DFT results

| formula | space group | system | theory | remark | result | experiment |
|---|---|---|---|---|---|---|
| NaCuSe | Cmcm | external pressure of 2 GPa | r2SCAN | - | theoretical band gap 1.7 eV | - |
| ZnAl4As4S | R3m | biaxially strained by +0.8% in the (0001) plane | AM05 | - | average volume per atom 23 A^3/atom | - |
| Ti2AgCu | P4mm | - | PET-MAD-S 1.6 (machine-learned potential) | without LO-TO splitting | maximum zone-center phonon frequency (no LO-TO splitting) 305 1/cm | - |
| Zn3Al | C2/m | +2% biaxial strain in the (010) plane | r2SCAN | without LO-TO splitting | maximum zone-center phonon frequency (no LO-TO splitting) 267 1/cm | - |
| Hf2SnSe4Te2 | P3m1 | - | HSE06+D3(BJ) | - | DOS near EF (about ±0.2 eV) 0.084 states/eV per atom | - |
| Zn2AlPN4 | I-4 | - | AM05 | - | orientationally averaged effective hole mass (harmonic average) 1.118 m_0 | - |
| Nb2Mn3Ge | R-3m | - | LDA | - | total magnetic moment per atom 0.5 μB per atom | - |
| Mg5HgO6 | Amm2 | - | MVS | - | orientationally averaged effective hole mass (harmonic average) 1.646 m_0 | - |
| In2AlGaB2Sb6 | P1 | - | PBEsol | - | average volume per atom 26 A^3/atom | - |
| Sr5CaAg4Zn2 | C2/m | - | LDA | - | DOS near EF (about ±0.4 eV) 0.754 states/eV per atom | - |
| Zn2SnS4 | I-42m | - | PBEsol | - | orientationally averaged effective hole mass (harmonic average) 0.511 m_0; Hill shear modulus 23.81 GPa; VRH Young's modulus 59.45 GPa; second-order elastic constant C11 54.99 GPa; second-order elastic constant C12 27.53 GPa; second-order elastic constant C13 31.71 GPa | - |
| Ca2AsF | Pmmn | - | SevenNet-l3i5 (machine-learned potential) | - | E_form -2.2 eV per atom | - |
| CuAl2PS2 | I-4m2 | - | r2SCAN | - | average volume per atom 19 A^3/atom | - |
| zinc-blende indium(III) antimonide | F-43m | - | PBEsol | - | average volume per atom 35 A^3/atom | volume 34.12 Å³/atom (diffraction) |
| Nb3SeS8 | C2/m | - | r²SCAN+D3(BJ) | - | lattice parameter along the a axis 11.48 Å; lattice parameter b 7.016 Å; lattice parameter c 5.940 Å; ρ 4.265 g cm⁻³; avg. NN distance rNN 2.441 Å; lattice parameter β (conventional cell) 90.17 ° | - |
| Ti4CuAgAl6 | C2/m | - | SevenNet-l3i5 (machine-learned potential) | - | speed of sound (shear waves, polycrystal) 3.024 km s⁻¹; Debye temperature (elastic) 401.5 K | - |
| CaGd2InS | P4/mmm | - | MS0 | not the ground state | average volume per atom 29 A^3/atom | - |
| InAl4AsPSb3 | Cm | - | r2SCAN | doubtful | electron band mass 0.33 m_0 | - |
| Hf2S | P63/mmc | +1.5% biaxial strain in the (0001) plane | rSCAN | - | average volume per atom 20 A^3/atom | - |
| Co2PtNi2 | C2/m | - | PBEsol | without LO-TO splitting | maximum zone-center phonon frequency (no LO-TO splitting) 253 1/cm | - |
| cobalt digermanide (CoGe2) | Pnnm | fixed IrGe2 cell | r²SCAN+rVV10 | doubtful | spin polarization ratio near the Fermi energy 20.11 % | - |
| Zr2TiSi6 | C222 | - | PBEsol | without LO-TO splitting | maximum zone-center phonon frequency (no LO-TO splitting) 372 1/cm | - |
| SrMg7O8 | P3m1 | - | HSE06 | - | E_form -2.7 eV per atom | - |
| ScTeH | P-6m2 | - | PBEsol | - | frequency of the lowest Γ-point optical mode (negative values denote imaginary frequencies) 219.2 1/cm | - |
| HfNi3 | Pm-3m | - | LDA | - | DOS near EF (about ±0.2 eV) 0.647 states/eV per atom; mean Fermi speed 1.317 10⁵ m/s | - |
| CaLa2Zn | P4/mmm | +0.8% biaxial strain in the (100) plane | PBEsol+D3(BJ) | - | average volume per atom 29 A^3/atom | - |
| Zr2VC2N | P-3m1 | - | PET-OMAD-S (machine-learned potential) | - | average volume per atom 11 A^3/atom | - |
| ordered Sc0.5In0.5N | Pmmn | - | PBEsol | - | theoretical band gap 1.7 eV | - |
| SrAu3Zn2 | P6/mmm | - | SevenNet-0 (machine-learned potential) | - | second-order elastic constant C44 19.57 GPa; ν (Hill average) 0.395; longitudinal sound speed in the polycrystalline material 3.183 km s⁻¹; speed of sound (shear waves, polycrystal) 1.329 km s⁻¹; Debye temperature (elastic) 163.0 K | - |
| BaSrAl4O8 | P-31m | - | EV93 | - | electron band mass 0.43 m_0 | - |
| Ba2GeO4 | Fddd | - | PBEsol | - | electron band mass 0.39 m_0 | - |
| HgTe | F-43m | -4.5% biaxial strain in the (001) plane | r2SCAN | - | ΔE vs. the undeformed cell 18.20 meV/atom; half-trace of the in-plane stress tensor (compression negative) -1.904 GPa | - |